Computed values

With PET-OMat-S (machine-learned potential), we obtain for PdNiAuZn [P4<sub>2</sub>22, No. 93] an atomic volume of 14.4 Å³/atom.
As measured, Te (P3121) has a volume of 33.99 Å³/atom (diffraction). With DFT-PBEsol, we obtain for Te [Pm-3m, No. 221] an atomic volume of 31.2 Å³/atom.
With PET-MAD-S 1.6 (machine-learned potential), we obtain for PbGe<sub>5</sub> [C2/m, No. 12] (uniaxial strain ε = +1.5% along [100]) an atomic volume of 26.1 Å³/atom.
Calculations on CdPbO<sub>2</sub> [P4mm, No. 99] (pressurized to 1 GPa) with rev-vdW-DF2 yield an atomic volume of 17.2 Å³/atom.
With AM05, we obtain for Li4ZrCO6 [C2] (at 16 GPa) an atomic volume of 9.0 Å³/atom.
Calculations on Mn<sub>3</sub>PtPdNi [Pmm2, No. 25] with DFT-PBE (remark: not the ground state) yield an atomic volume of 14.3 Å³/atom.
With DFT-PBE, we obtain for TaNbC2 [P4/mmm] an atomic volume of 11.2 Å³/atom.
Calculations on In<sub>4</sub>GaPAs<sub>4</sub> [R3m, No. 160] (uniaxial strain ε = -2.4% along [0001]) with DFT-PBEsol yield an atomic volume of 26.2 Å³/atom.
Experimentally, FeSi2 (P4/mmm) has a volume of 12.47 Å³/atom (diffraction). Calculations on FeSi2 [Fm-3m] with PET-OMat-S (machine-learned potential) yield an atomic volume of 13.1 Å³/atom.
With PET-OMAD-S (machine-learned potential), we obtain for GaAlPSb [P3m1, No. 156] ((0001) plane strained biaxially by +2%) an atomic volume of 25.1 Å³/atom.
With DFT-r2SCAN, we obtain for AgCu<sub>6</sub>In<sub>5</sub> [P3m1, No. 156] (pressurized to 2 GPa) an atomic volume of 17.3 Å³/atom.
With DFT-PBE, we obtain for ScIrSi3 [I4mm] an atomic volume of 16.4 Å³/atom.
Calculations on Mn<sub>4</sub>AuZn<sub>3</sub> [P4/mmm, No. 123] (uniaxial strain ε = -0.5% along [100]) with MACE-MPA-0 (machine-learned potential) yield an atomic volume of 14.6 Å³/atom.
Calculations on TiTaAl<sub>2</sub> [P3m1, No. 156] with DFT-PBE yield an atomic volume of 17.2 Å³/atom.
In the lab, Ti (P63/mmc) shows a volume of 17.66 Å³/atom (diffraction). With spline MEAM (force field), we obtain for Ti [P6/mmm, No. 191] an atomic volume of 17.2 Å³/atom.
Measurements on Al2O3 (R-3c) at ambient pressure find a volume of 8.47 Å³/atom (diffraction). Calculations on alpha-Al2O3 [R-3c] (at 10 GPa) with DFT-PBE yield an atomic volume of 8.4 Å³/atom.
Calculations on NbSnS<sub>3</sub>Se [P3m1, No. 156] with r2SCAN+rVV10 yield an atomic volume of 21.7 Å³/atom.
Calculations on Ga<sub>4</sub>PN<sub>3</sub> [P-43m, No. 215] ((111) plane strained biaxially by +2%) with GFN1-xTB (tight binding) yield an atomic volume of 15.7 Å³/atom.
Experimentally, unstrained La (Fm-3m) has a volume of 37.13 Å³/atom (diffraction). With PET-OMat-S (machine-learned potential), we obtain for hexagonal close-packed La ((0001) plane strained biaxially by +1.6%) an atomic volume of 38.4 Å³/atom.
With DFT-PBE, we obtain for ordered Si<sub>2.5</sub>Ge<sub>0.5</sub>N<sub>4</sub> [Pm, No. 6] ((001) plane strained biaxially by +0.75%) an atomic volume of 11.0 Å³/atom.
With PET-OMat-S (machine-learned potential), we obtain for BeCd<sub>2</sub>S<sub>2</sub>Se [P3m1, No. 156] an atomic volume of 23.1 Å³/atom.
With DFT (LDA), we obtain for SiIn [F-43m, No. 216] an atomic volume of 26.4 Å³/atom.
Calculations on As<sub>2</sub>Sb<sub>2</sub>S<sub>3</sub>Se<sub>3</sub> [R3m, No. 160] (pressurized to 1 GPa) with PBE+D3(BJ) yield an atomic volume of 22.4 Å³/atom.
When Ti2N (P42/mnm) is measured, the volume is 12.37 Å³/atom (diffraction). With DFT (LDA), we obtain for anti-rutile Ti<sub>2</sub>N an atomic volume of 11.8 Å³/atom.